How well do first-principles methods describe USiS (P4/nmm)?

Lattice constant c
- calculated, PBEsol: 7.831 Å
- measured: 8.285 Å (tetragonal)

Volume
- calculated, HSEsol: 19.43 Å³/atom
- calculated, PET-OMat-S (machine-learned potential): 18.75 Å³/atom
- calculated, rVV10: 19.88 Å³/atom
- calculated, MACE-MPA-0 (machine-learned potential): 18.67 Å³/atom
- calculated, TM: 18.2 Å³/atom
- calculated, PBEsol: 17.98 Å³/atom
- calculated, LDA: 17.64 Å³/atom
- calculated, r2SCAN: 20.28 Å³/atom
- calculated, SevenNet-0 (machine-learned potential): 18.86 Å³/atom
- calculated, HSE06: 19.92 Å³/atom
- measured: 19.59 Å³/atom (diffraction)

Lattice constant a
- calculated, PBEsol: 3.711 Å
- measured: 3.767 Å (diffraction)